With r2SCAN, we obtain for GaAl3PN3 (space group Pm) a formation enthalpy of -1.03 eV per atom.

Calculations on HfMo2N (space group Cmmm) with PBEsol yield a D(E) averaged from about 0.2 eV below to about 0.2 eV above E_F of 0.785 states/eV per atom, a Fermi velocity averaged over the Fermi surface of 3.561 10⁵ m/s, a ħω_p (directional average) of 5.221 eV and a ρ_0λ averaged over transport directions of 8.504 10⁻¹⁶ Ω m².

Calculations on ordered PtS0.5Se0.5 (space group P-4m2) (under uniaxial strain of -3% in the [110] direction, other dimensions fixed) with PET-OMAD-S (machine-learned potential) yield a lowest optical-branch frequency at the BZ center (negative for an imaginary mode) of 96.81 cm⁻¹.

Calculations on ScPdZn (space group Cmcm) with PBEsol yield a bulk resistivity at room temperature of 17.3 μΩ-cm.

With LDA, we obtain for CuAgCdSiS2Te2 (space group C2) (remark: doubtful: it includes the strain energy of another functional's geometry) a ΔE_mix vs. Fmm2 Cu2CdSiS2Te2 and Fmm2 Ag2CdSiS2Te2 of -2.394 meV/atom.

With HISS, we obtain for SrGeF (space group R-3m) a calculated lowest direct band-gap energy E_dir of 1.408 eV.

Calculations on PdAu2Zn2 (space group R-3m) (-0.5% isotropic strain within the (0001) plane) with HLE17 yield a D(E) averaged from about 0.2 eV below to about 0.2 eV above E_F of 0.239 states/eV per atom.

Calculations on PbSnSSe (space group P2/m) (+1.6% biaxial (010) strain at constant perpendicular cell length) with MACE-MPA-0 (machine-learned potential) yield a strain energy of 4.767 meV/atom and an average in-plane stress (σ_xx + σ_yy)/2 (tensile > 0) of 1.660 GPa.

Calculations on CaBiTe3 (space group C2/m) with r2SCAN yield a harmonic average of the effective mass of holes over crystal directions of 0.339 mₑ.

Calculations on Hf3TeSe5 (space group P31m) with HSE06+D3(BJ) yield an electron effective mass of 0.40 mₑ.

With vdW-DF2, we obtain for Hf2PdSi2 (space group Immm) a D(E) averaged from about 0.2 eV below to about 0.2 eV above E_F of 0.622 states/eV per atom.

With PBEsol, we obtain for GaAl3AsBi3 (space group P3m1) a formation enthalpy of 0.05 eV per atom.

With r2SCAN, we obtain for ordered Cd0.5Zn0.5S0.625Se0.375 (space group R3m) (lattice fixed to that of Mg4Zn4S5Se3) a calculated band-gap energy of 1.33 eV.

With vdW-DF-C09, we obtain for HfWSi (space group Ima2) a formation enthalpy of -0.45 eV per atom.

Experiment gives BiInO3 (Pna21) a volume of 13.99 Å³/atom (diffraction). Calculations on BiInO3 (space group R3c) with PBEsol yield a V/N of 14.3 A^3/atom.

With r2SCAN, we obtain for Mg3Zn3S2Se4 (space group Cm) (+2% uniaxial deformation along [010]) a strain energy of 1.872 meV/atom and a uniaxial stress σ (positive in tension) of 1.274 GPa.